## Sr2YSnN3 (Pnma)
r2SCAN results
mean atomic volume: 19 Å^3/atom

## copper zinc manganese oxide (Cu2ZnMn3O8) (P4332)
r2SCAN+rVV10 results
mean atomic volume: 10 Å^3/atom

## bismuth copper aluminum sulfide (Bi2CuAlS5) (Cmc21)
r2SCAN+rVV10 results
formation energy from the elements: -0.6 eV per atom

## CoBiSrSbO6 (P-1)
r2SCAN+U results
formation energy from the elements: -1.9 eV per atom

## MnRhO4 (I41md)
r2SCAN results
bulk modulus B_0: 261 GPa

## magnesium molybdenum nitride (Mg3MoN4) (P-62m)
r2SCAN results
mean atomic volume: 10 Å^3/atom

## molybdenum oxide (Mo2O3) (Pbcn)
r2SCANh results
maximum local moment m_max: 0.92 μB
volume magnetization μ_0M: 0.00 T

## Fe2CoAl5 intermetallic (P4/mmm)
r2SCAN results
mean atomic volume: 12 Å^3/atom

## K2Ba3Ta2Re2O13 (Cmcm)
r2SCAN results
maximum local moment m_max: 1.30 μB
volume magnetization μ_0M: 0.00 T
ferromagnetic stabilization energy relative to the lowest competing magnetic order: -158 meV per magnetic atom

## iron molybdenum oxide (FeMoO3) (P-31c)
r2SCAN+U, by a search for non-collinear orders results
M_tot (noncollinear): 0.00 μB per formula unit

## Sc6Zr2S9 (P-31m)
r2SCAN+rVV10 results
total magnetic moment per atom: 0.0 μ_B/atom

## La12CoNi6 (Im-3), j: 0.3, double counting: fixed, bands: pbesol, kelvin: 600
PBEsol+DMFT at 600 K with J = 0.3 eV and a fixed double counting results
magnetic-ion contribution to the states at the poorer edge of the DMFT gap (0 if there is no gap or a wide band sets it): 0.00 %

## CaSn2 intermetallic (Cmcm)
r2SCAN+rVV10 results
mass density: 5.66 g/cm³
formation energy with respect to competing phases: 95 meV per atom
E_coh: 3.49 eV per atom
Fermi-level density of states: 0.55 per eV per atom

## NiTe2O5 (Pnma)
r2SCAN+U results
mean atomic volume: 14 Å^3/atom
expt.: volume 14.20 Å³/atom (diffraction)

## Ni2Si3O12C2 (C2/m)
r2SCAN+U results
maximum local moment m_max: 1.68 μB
volume magnetization μ_0M: 0.00 T
ferromagnetic stabilization energy relative to the lowest competing magnetic order: -12 meV per magnetic atom

## titanium oxide (TiO2) (P-3m1)
r2SCAN+U results
total magnetic moment per atom: 0.0 μ_B/atom